First-principles data

Task: estimate the PBEsol result for B20 CoSi.
Answer: G_VRH 128.0 GPa, E_VRH 326.4 GPa, c11 407.2 GPa, c12 158.6 GPa, c44 130.6 GPa and Poisson's ratio (Voigt–Reuss–Hill average) 0.275
Experimentally, it has a C11 of 345.3 GPa (single crystal, 300 K), a C12 of 133.2 GPa (single crystal, 6.5 K, sound velocities) and a C44 of 118.5 GPa (single crystal, 6.5 K, sound velocities).

Task: estimate the GW (G0W0 from PBE) result for orthorhombic SiSe2 [Ibam].
Answer: calculated direct band gap 3.151 eV